* YNi2B2C [I4/mmm]: DFT-PBEsol unit-cell parameter a 3.503 Å, unit-cell edge length c 10.319 Å; vs experiment: a = 3.533 Å (298 K)
* delta-TiH2: vdW-DF-cx average volume per atom 7.0 Å³ per atom; vs experiment: volume 7.42 Å³/atom (diffraction)